Computed values

formula & space group & case & theory & remark & result & measured \\
\hline
Ta3W4Cr & P4/mmm & V substituting for W (14-fold site), 1 in 16 & SevenNet-0 (machine-learned potential) & - & substitution energy 0.11 eV & - \\
IrNi & R-3m & Pt substituting for Ni, 1 in 16 & HSE06 & - & density of states within about 0.4 eV of the Fermi level 0.801 states/eV per atom & - \\
AlNiY2 & P4/mmm & - & PBEsol+DMFT & - & computed band gap 0.00 eV & - \\
CaPt2Au4 & I4/mmm & - & r²SCAN & - & elastic constant C33 228.4 GPa; elastic constant C44 30.74 GPa; Poisson's ratio (Hill average) 0.379; longitudinal speed of sound in a polycrystal 3.545 km/s; transverse speed of sound in a polycrystal 1.564 km/s; elastic Debye temperature 198.6 K & - \\
Zr6C3O2 (110) & C2/m & 9.4 Å thick & LDA & - & work function 2.69 eV & - \\
Ca2NiTe4O10Cl2 & P-1 & neutral Te vacancy (3-fold site), 38-atom cell, from the pure elements & PBEsol & doubtful & formation energy 5.04 eV & - \\
SnAlS2 & R-3m & neutral Al-on-Sn antisite defect, pure-element reservoirs, 28-atom supercell & HSE06 & doubtful: it includes the strain energy of another functional's geometry & formation energy 0.06 eV & - \\
Cd25Fe2S27 & R3m & far pair & PBEsol & doubtful: the moment doesn't fit the electron count, so bands are partly filled on this k-mesh & net spin moment of the cell 8.75 μB; largest spin moment on one atom 3.505 μB & - \\
Rh5Ru4 & I4/mmm & - & r²SCAN & - & formation energy 0.01 eV/atom & - \\
VTa3Hf2C6 & C2/m & - & PET-OMat-S (machine-learned potential) & without LO-TO splitting & highest zone-center phonon 714 cm-1 & - \\
In2PAs & Pca21 & (100) surface, 10.9 Å film & PBEsol & - & electron affinity 4.41 eV & - \\
Hg4SeTe3 & Pmn21 & neutral H interstitial defect, pure-element reservoirs, 32-atom supercell & r²SCAN & doubtful: it includes the strain energy of another functional's geometry & formation energy 1.14 eV & - \\
Pd2LaGe & Pnma & Cd atom occupying a Pd lattice site, 1 out of 16 & r²SCAN+SOC & doubtful: it includes the strain energy of another functional's geometry & substitution energy 1.35 eV & - \\
Hf2S & P63/mmc & In atom occupying a Hf lattice site, 1 out of 16 & r²SCAN & - & density of states within about 0.4 eV of the Fermi level 0.356 states/eV per atom & - \\
AlZn2Rh3 & Cmmm & - & r²SCAN+SOC & - & density of states within about 0.4 eV of the Fermi level 0.380 states/eV per atom & - \\
In2Zr9Mg & P4/mmm & Ca atom occupying a Mg lattice site, 1 out of 4 & PET-OMat-S (machine-learned potential) & - & substitution energy 1.61 eV & - \\
IrSe2 & Pnma & - & optB88-vdW & - & computed gap between filled and empty levels 0.097 eV & - \\
layered NbLiO2 & - & - & B3PW91 & - & computed widest gap near the Fermi level 2.873 eV; computed gap between filled and empty levels 2.873 eV & - \\
Sr3STeSe & P2/m & - & r²SCAN & - & density 4.330 g/cm³; mean distance to the nearest neighbour 3.139 Å; lattice constant a 7.777 Å; lattice constant b 4.487 Å; lattice constant c 11.02 Å; β of the conventional cell 90.01 ° & - \\
Co4Rh2Ir & C2/m & Ag atom occupying a Rh lattice site, 1 out of 10 & r²SCAN & doubtful: it includes the strain energy of another functional's geometry & substitution energy 1.13 eV & - \\
TaMoN & P4/nmm & (110) surface, 6.5 Å film & r²SCAN+SOC & - & surface energy 2.58 J/m2 & - \\
alpha-TeO2 & P41212 & Au substituting for Te, 1 in 8 & HSE06 & doubtful: it includes the strain energy of another functional's geometry & substitution energy 4.90 eV & - \\
RuCoCu2Al4 & P4mm & - & r²SCAN & - & lattice constant a 2.964 Å; lattice constant c 11.54 Å & - \\
Cu7Ag & P-6m2 & - & SevenNet-0 (machine-learned potential) & - & bulk modulus 136 GPa & - \\
TaYN2O & Pnma & - & TM & - & computed smallest direct gap 1.164 eV & TaYN2O (alloy, Pnma): band gap = 2.1 eV (diffuse reflectance) \\
GaMn4C2As (11-20) & P-6m2 & 7.3 Å thick & PBEsol & - & density of states within about 0.2 eV of the Fermi level 0.672 states/eV per atom; spin polarisation near the Fermi level -31.77 %; largest spin moment on one atom 2.098 μB & - \\
Al2NiO4 spinel & - & Mo atom occupying a Ni lattice site, 1 out of 4 & r²SCAN-L & - & density of states within about 0.4 eV of the Fermi level 0.407 states/eV per atom; spin polarisation near the Fermi level -52.57 %; net spin moment of the cell 4.599 μB; largest spin moment on one atom 1.390 μB & - \\
epsilon-TaN & P-62m & Li atom occupying a Ta lattice site (6-fold site), 1 out of 18 & optPBE-vdW & - & density of states within about 0.4 eV of the Fermi level 0.172 states/eV per atom & - \\
La2Au6Al & P-3m1 & (11-20) surface, 12.5 Å film & r²SCAN & - & work function 4.24 eV & - \\
Pb2SeTe (110) & P4/nmm & 9.4 Å thick & HSE06 & - & ionization potential 4.70 eV & - \\
GaFe3Ge2 & P6/mmm & neutral vacant Fe site, supercell of 36 atoms & PBEsol & - & density of states within about 0.4 eV of the Fermi level 0.645 states/eV per atom; spin polarisation near the Fermi level -46.33 %; net spin moment of the cell 24.04 μB; largest spin moment on one atom 1.620 μB & - \\
Ag5Au6Ge & Immm & neutral Ag-on-Au antisite defect (next to 6 Ag, 4 Au and 2 Ge), supercell of 36 atoms & r²SCAN+SOC & - & density of states within about 0.4 eV of the Fermi level 0.298 states/eV per atom & - \\